First-principles data

[PET-OMat-S (machine-learned potential)] CoNi8 (space group I4/mmm): arithmetic mean of the Voigt and Reuss shear moduli = 97.93 GPa, Hill-averaged Young's modulus = 252.8 GPa, C11 = 358.2 GPa, C12 = 86.07 GPa, C13 = 159.9 GPa, C33 = 281.1 GPa
[PET-MAD-S 1.6 (machine-learned potential)] molybdenum diphosphide (space group Cmc2_1), +1% biaxial strain in the (100) plane: frequency of the lowest Γ-point optical mode (negative values denote imaginary frequencies) = 195.6 cm-1
[MACE-MPA-0 (machine-learned potential)] HfTiOS (space group P-3m1): formation energy from the elements = -1.89 eV/atom
[PET-OMat-S (machine-learned potential)] MnPd2Pb (space group Fm-3m), +1.2% biaxial strain in the (001) plane (remark: without LO-TO splitting): highest-frequency Γ mode without LO–TO splitting = 149 cm-1
[PBEsol] MnAl5 (space group P-62m), +1% biaxial strain in the (0001) plane: elastic strain energy = 2.414 meV per atom, mean in-plane stress σ∥ (positive = tensile) = 2.652 GPa
[PBEsol] palladium diarsenide (space group C2/c): V/N = 19.3 Å3/atom; vs experiment: PdAs2 (Pa-3): volume 17.87 Å³/atom (diffraction)
[PBEsol] NbMn4Mg (space group F-43m): frequency of the lowest Γ-point optical mode (negative values denote imaginary frequencies) = 156.8 cm-1
[PBEsol] Rb2CP2 (space group C2/m) (remark: without LO-TO splitting): highest-frequency Γ mode without LO–TO splitting = 1284 cm-1
[r2SCAN] BeZn3SeTe3 (space group R3m): static dielectric constant = 10.7
[PBEsol+DMFT] γ′-trinickel aluminide (space group Pm-3m), +2.4% biaxial strain in the (110) plane: largest paramagnetic-state d-shell local moment at long times = 0.164 μB, largest unscreened (instantaneous) d-shell local moment = 1.006 μB, effective mass enhancement = 1.707
[PBEsol] Ti4GeSiC2 (space group P-6m2): V/N = 12.8 Å3/atom
[HSE06] half-Heusler TiPtGe (space group F-43m), +3% biaxial strain in the (110) plane, other dimensions held: computed energy gap = 1.39 eV
[PBEsol] In3P2As (space group P-3m1), +1% uniaxial strain along [0001]: room-temperature resistivity = 30.6 micro-ohm cm
[PBEsol] Fe7Al2 (space group P-3m1): N(E) within ~0.2 eV of EF = 0.886 states/eV per atom, spin polarisation near the Fermi level = -16.94 %, maximum spin magnetic moment on a single atom = 2.314 μB
[AM05] Ge3Si (space group P3m1), -2% biaxial strain in the (0001) plane: elastic strain energy = 10.49 meV per atom, mean in-plane stress σ∥ (positive = tensile) = -3.932 GPa
[PBEsol] Ta3NbN4 (space group Pmm2): V/N = 10.6 Å3/atom
[r2SCAN] NiPt3Co4 (space group C222) (remark: without LO-TO splitting): highest-frequency Γ mode without LO–TO splitting = 243 cm-1
[HISS] MoPt2 (space group Immm): frequency of the lowest Γ-point optical mode (negative values denote imaginary frequencies) = 116.3 cm-1
[r2SCAN+D3(BJ)] barium carbonate (space group C2/m): V/N = 15.5 Å3/atom; vs experiment: BaCO3 (Pnma): volume 15.23 Å³/atom (298 K, diffraction)
[PBEsol] Pb5C2Ge2Sn (space group R3m): N(E) within ~0.2 eV of EF = 0.457 states/eV per atom
[evGW0@PBEsol] calcium scandate (space group Cmcm): computed energy gap = 5.31 eV
[r2SCAN] τ-MnAl (space group P4/mmm): length of lattice vector a = 2.715 Å, unit-cell parameter c = 3.653 Å, density = 5.054 g/cm^3, average nearest-neighbor distance ⟨dNN⟩ = 2.649 Å, shortest Al–neighbor distance in the first coordination shell = 2.649 Å, d_max from Al to its first coordination shell = 2.715 Å; vs experiment: a = 2.77, c = 3.54 Å (τ, tetragonally distorted CsCl type); MnAl (τ (L1_0), P4/mmm): density 5.2 g/cm³
[HSE06] Ni2CoIn3 (space group Cmmm): N(E) within ~0.2 eV of EF = 0.370 states/eV per atom
[r2SCAN] LaPtSbO6 (space group P312), +1.6% biaxial strain in the (0001) plane: out-of-plane strain normal to (0001) = -2.024 %
[HSE06] HfTi2N (space group Cmmm): computed energy gap = 0.00 eV
[EAM (force field)] Ti3Mo2Cu (space group P4/mmm): frequency of the lowest Γ-point optical mode (negative values denote imaginary frequencies) = 116.6 cm-1
[PBEsol] NaHfS2 (space group R-3m): computed energy gap = 0.00 eV
[PBEsol] NaSbSe2 (space group R3m): V/N = 25.6 Å3/atom
[HSE06] Sc2N (space group I4_1/amd): V/N = 15.9 Å3/atom
[r2SCAN+rVV10] W3VCN (space group Imm2), +3% biaxial strain in the (010) plane, other dimensions held: computed energy gap = 0.00 eV
[LDA] ZrZn2Ge (space group I4/mmm): V/N = 16.1 Å3/atom
[MACE-MPA-0 (machine-learned potential)] Mo2TiSi3 (space group Amm2), +1.5% uniaxial strain along [010], other dimensions held: frequency of the lowest Γ-point optical mode (negative values denote imaginary frequencies) = 103.9 cm-1